Calculated properties

We ran DFT-r2SCAN on Rb2BiNbO6 (P4mm) and found that its V/N is 14.3 Å³ per atom.
As measured, TaNiB2 (Pnma) has a volume of 9.58 Å³/atom (diffraction). When TaNiB2 (Cmcm) is calculated with DFT-r2SCAN, the V/N is 9.4 Å³ per atom.
When tetragonal Hf3Os2Pb2 (I4/mmm) is calculated with DFT-r2SCAN, the V/N is 21.4 Å³ per atom.
In the lab, Zr3In (Pm-3m) shows a volume of 22.18 Å³/atom (diffraction). When orthorhombic Zr3In (Pmma) is calculated with DFT-r2SCAN, the V/N is 22.4 Å³ per atom.